CsRbPbZn2S4 (Cm); PET-OMAD-S (machine-learned potential); average volume per atom: 26 A^3/atom
MgCdZnTe2Se (C2); r²SCAN+SOC; average volume per atom: 30 A^3/atom
SnGeSi6 (Pmm2), at 1 gigapascals; r2SCAN; average volume per atom: 22 A^3/atom
Cd4SnS4Te (R3m); PBEsol; average volume per atom: 22 A^3/atom
Ca2ClFAt2 (P-4m2); rev-vdW-DF2; average volume per atom: 29 A^3/atom
TaVGe (Fmmm); PBEsol; average volume per atom: 15 A^3/atom
IrAl5 (Pmmm), +0.8% isotropic strain within the (010) plane; HISS; average volume per atom: 15 A^3/atom
Ag2HgSnS4 (I-42m), under uniaxial strain of +1% in the [001] direction; HSE06; average volume per atom: 25 A^3/atom
Ta5V (P4/mmm), +3% uniaxial strain along [110]; LDA; average volume per atom: 17 A^3/atom
In4BiSb2Se (I-42m); SevenNet-0 (machine-learned potential); average volume per atom: 37 A^3/atom
Cu2InAlOSe3 (P1); r2SCAN; average volume per atom: 20 A^3/atom
Mo (Ibam); PBEsol; average volume per atom: 16 A^3/atom [expt.: Mo (Im-3m): volume = 15.59 Å³/atom (diffraction)]